Q: What does MACE-MPA-0 (machine-learned potential) give for BaPbZr2O6 (Pmm2)?
A: The cell volume per atom is 15.3 Å^3/atom.

Q: What does EAM (force field) give for bcc Nb (pressurized to 3 GPa)?
A: The cell volume per atom is 17.8 Å^3/atom.
Measurements on Nb (Im-3m) at ambient pressure find a volume of 17.98 Å³/atom (diffraction).

Task: estimate the PBEsol result for Ti3Mo3C2O4 (P-3m1).
Answer: cell volume per atom 10.1 Å^3/atom

Task: estimate the PBEsol result for Li4NH (I4_1/a) (biaxially strained by -1% in the (100) plane).
Answer: cell volume per atom 9.4 Å^3/atom
In experiments on unstrained Li4NH (I41/a), the volume is 9.79 Å³/atom (293 K, diffraction).

Task: estimate the PBEsol result for NiCu7 (C2/m) (biaxially strained by -1.2% in the (001) plane).
Answer: cell volume per atom 11.1 Å^3/atom

Task: estimate the PBE result for Sr2HfMnO6 (P4/mmm) (-3% uniaxial strain along [001]) (remark: not the ground state).
Answer: cell volume per atom 12.6 Å^3/atom

Task: estimate the Tersoff (force field) result for hexagonal-diamond Ge (P6_3/mmc).
Answer: cell volume per atom 22.6 Å^3/atom
When Ge (Fd-3m) is measured, the volume is 22.64 Å³/atom (298 K, diffraction).

Task: estimate the PBEsol result for bcc W.
Answer: cell volume per atom 15.7 Å^3/atom
Experimentally, it has a volume of 15.85 Å³/atom (298 K, diffraction).

Q: What does r²SCAN give for C15 Au2Bi?
A: The cell volume per atom is 21.6 Å^3/atom.
When Au2Bi (Fd-3m) is measured, the volume is 20.87 Å³/atom (diffraction).

Task: estimate the LDA result for VHfS4 (C2/m) (remark: doubtful).
Answer: cell volume per atom 17.9 Å^3/atom

Q: What does SevenNet-0 (machine-learned potential) give for Fe5Co2Pd2Pt (Amm2)?
A: The cell volume per atom is 13.1 Å^3/atom.

Q: What does PET-OMat-S (machine-learned potential) give for Nb3WCo12 (P4/mmm)?
A: The cell volume per atom is 12.0 Å^3/atom.

Q: What does PBE give for CoCu3AgCd3 (P4mm) (remark: not the ground state)?
A: The cell volume per atom is 15.9 Å^3/atom.

Task: estimate the MACE-MPA-0 (machine-learned potential) result for HfNbO4 (Pc).
Answer: cell volume per atom 11.5 Å^3/atom

Q: What does PBE give for ordered CdSe0.5Te0.5 (R-3m)?
A: The cell volume per atom is 26.4 Å^3/atom.

Q: What does rVV10 give for AsSb3 (Cm)?
A: The cell volume per atom is 31.2 Å^3/atom.

Task: estimate the SevenNet-0 (machine-learned potential) result for AgIn (P-6m2).
Answer: cell volume per atom 21.6 Å^3/atom

Q: What does r²SCAN give for SrAl2SnO6 (P4/mmm)?
A: The cell volume per atom is 10.2 Å^3/atom.

Task: estimate the r²SCAN result for griceite (LiF) (biaxially strained by -0.5% in the (001) plane).
Answer: cell volume per atom 8.1 Å^3/atom
Measurements on unstrained LiF (Fm-3m) find a volume of 8.17 Å³/atom (diffraction).

Task: estimate the PBE+D3 result for AgNaBr2 (R-3m).
Answer: cell volume per atom 25.4 Å^3/atom

Q: What does PET-MAD-S 1.6 (machine-learned potential) give for HfNbCN (R3m)?
A: The cell volume per atom is 11.6 Å^3/atom.

Q: What does r²SCAN give for quartz (SiO2) (P3_221) (biaxially strained by -0.5% in the (0001) plane)?
A: The cell volume per atom is 12.5 Å^3/atom.
Experiment gives unstrained SiO2 (P3221) a volume of 12.56 Å³/atom (diffraction).

Q: What does PBEsol give for Ga4NPAs2 (Aem2)?
A: The cell volume per atom is 18.6 Å^3/atom.

Q: What does PBEsol give for AuAlTi2O6 (Pmm2) (pressurized to 15 GPa)?
A: The cell volume per atom is 10.3 Å^3/atom.

Q: What does PET-MAD-S 1.6 (machine-learned potential) give for WReO6 (P4/mmm)?
A: The cell volume per atom is 13.4 Å^3/atom.

Q: What does SevenNet-l3i5 (machine-learned potential) give for LaLuAl2O6 (R32)?
A: The cell volume per atom is 10.6 Å^3/atom.

Q: What does PBE give for GaIn2BN4 (Pm)?
A: The cell volume per atom is 12.1 Å^3/atom.

Q: What does LDA give for Fe7Pd (Im-3m)?
A: The cell volume per atom is 11.2 Å^3/atom.

Q: What does PET-MAD-S 1.6 (machine-learned potential) give for LiI (Fm-3m)?
A: The cell volume per atom is 26.8 Å^3/atom.
As measured, LiI (Fm-3m) has a volume of 27.00 Å³/atom (diffraction).

Q: What does PET-MAD-S 1.6 (machine-learned potential) give for AgAuCuIn (P3m1)?
A: The cell volume per atom is 17.5 Å^3/atom.

Q: What does r²SCAN+rVV10 give for Hf3SnS8 (P-3m1)?
A: The cell volume per atom is 22.6 Å^3/atom.

Task: estimate the r²SCAN result for WC-type NbN.
Answer: cell volume per atom 10.9 Å^3/atom
In experiments on it, the volume is 10.44 Å³/atom (diffraction).